DFT results

| Compound | Space group | System | Theory | Remark | V/N [Å3/atom] | observed |
|---|---|---|---|---|---|---|
| silver zinc phosphate | No. 82 | - | revM06 | - | 14.3 | AgZnPO4 (P21/c): volume = 14.08 Å³/atom (296 K, diffraction) |
| Cd2SrWO6 | No. 12 | - | r2SCAN+D3(BJ) | - | 13.7 | - |
| La2CuAuZn4Ge2 | No. 38 | - | HSE12s | - | 20.0 | - |
| scheelite-type scandium vanadate | No. 88 | - | HSE06 | - | 10.4 | ScVO4 (I41/amd): volume = 11.72 Å³/atom (diffraction) |
| NaScSeTe | No. 24 | - | PBEsol | - | 30.6 | - |
| Cs2TlVSe4 | I-42m | -1.5% uniaxial strain along [110] | HSE06 | - | 36.7 | - |
| Sr3Zn | No. 123 | - | HSE06 | - | 43.0 | - |
| SiH4 | I-43m | - | r2SCAN+D3(BJ) | doubtful: two programs disagree under rev-vdW-DF2 | 12.8 | - |
| CdHg3ZnSe5 | No. 44 | - | r2SCAN+SOC | - | 27.7 | - |
| A15 Nb3Rh | - | - | LDA | - | 16.3 | volume = 16.73 Å³/atom (diffraction) |
| LiTa2NbO8 | No. 5 | - | MACE-MPA-0 (machine-learned potential) | - | 11.9 | - |
| TaPd2Ni | No. 123 | (001) biaxial strain, ε = -2.4% | HSE03 | - | 14.0 | - |
| LuLiO2 | No. 194 | - | HSE06 | - | 14.3 | - |
| ordered In0.8Ga0.2Sb | No. 44 | (001) biaxial strain, ε = +2.4% | r2SCAN | - | 34.7 | - |
| MgNiCuZn | F-43m | at 7.5 GPa | LDA | - | 11.8 | - |
| CoAl4 | No. 139 | - | PET-OMat-S (machine-learned potential) | - | 14.5 | - |
| NbNiCuIn | No. 216 | - | PBEsol | - | 14.6 | - |
| LiNbO3-type zinc metagermanate | - | - | rigid-ion Morse (force field) | - | 9.4 | - |
| wurtzite GaN | P63mc | - | HISS | - | 11.1 | volume = 11.52 Å³/atom (diffraction) |
| TiRh4Al3 | No. 139 | - | r2SCAN | - | 13.6 | - |
| ordered InTe0.5S0.5 | No. 31 | +2% [001] uniaxial strain | r2SCAN | - | 29.9 | - |
| Zn2TiGeO6 | No. 146 | - | PBE0+SOC | - | 9.8 | - |
| NbCo2Cu | No. 225 | (001) biaxial strain, ε = -0.75% | AM05 | - | 12.0 | - |
| nickel germanide | No. 59 | - | PET-MAD-S 1.6 (machine-learned potential) | - | 13.0 | NiGe (Pnma): volume = 13.40 Å³/atom (diffraction) |
| HfNiSi2 | P4/nmm | - | r2SCAN+SOC | - | 14.7 | - |
| SrOs2O6 | No. 162 | - | HSE06 | - | 14.0 | - |
| BaGeAs2O8 | No. 12 | (001) biaxial strain, ε = -3% | r2SCAN | - | 13.4 | - |
| Nb2CN | No. 141 | - | PBEsol | - | 10.8 | - |
| FeCo2Rh | No. 119 | at 4 GPa | PBEsol | - | 11.2 | - |
| SrCoF6 | R-3m | +2.25% uniaxial strain along [1-100] | PBEsol | doubtful | 12.1 | - |
| ScBrI2 | C2/m | at 3 GPa | MACE-MPA-0+D3(BJ) (machine-learned potential) | - | 30.7 | - |
| Ti6Mo2CuNi3 | No. 107 | - | HSEsol | - | 13.9 | - |